DFT results

With DFT (PBE), we obtain for rhombohedral cesium hexafluoroantimonate [R-3] a mean atomic volume of 19.0 Å³/atom. In the lab, it shows a volume of 18.62 Å³/atom (diffraction).
With r2SCAN meta-GGA, we obtain for wurtzite beryllium telluride a modulus of rigidity (Hill average) of 42.07 GPa, a Young's modulus E in the Hill approximation of 102.2 GPa, a second-order elastic constant C11 of 120.4 GPa, a second-order elastic constant C12 of 34.89 GPa and a second-order elastic constant C13 of 21.35 GPa.